Computed values

formula; symmetry; expt.; functional; remark; result
(0001) Ni₁₂Ge₄BTe₇ surface; R3m, No. 160; -; PET-MAD, on structures that it relaxed and DFT didn't; on the first side of (0001), O next to B, H to Ni; "dissociation barrier of adsorbed H₂O (MLIP, on MLIP-relaxed structures) 0.11 eV; E_TS for H₂O dissociation (relaxed and evaluated with an ML potential) -0.51 eV; H₂O dissociation final-state energy E_FS (adjacent fragments, ML potential energies and geometries) -1.19 eV"
Zr4SnTa2O14; C2/c; -; r2SCAN meta-GGA; -; magnetic moment 0.0 Bohr magnetons per atom
rutile (titanium(IV) oxide); -; band gap = 3.05 eV (rutile); HSE06 hybrid DFT; -; computed band gap E_g 3.4 eV
(110) Ta₄Mg₃O₁₂F₂ surface; P2₁/c, No. 14; -; r2SCAN meta-GGA; -; surface energy γ 1.1 J/m2
SnNaSi₃P₄; C2/m, No. 12; -; r2SCAN+rVV10; -; ΔE_f -0.3 eV per atom
CrSi₆₃; P-43m, No. 215; -; r2SCAN meta-GGA; -; "maximum magnetic moment on an individual atom 2.63 Bohr magnetons; μ_0M_s 0.00 T; energy by which FM order is favored over the best competing order -14 meV per magnetic atom"
CaSb₂Br₂; R-3m, No. 166; -; vdW-DF3-opt2; -; volume per atom 34 Å3/atom
AlCuSi₂As₄; I-4, No. 82; -; r2SCAN meta-GGA; -; computed smallest direct band-gap energy E_g,dir 1.04 eV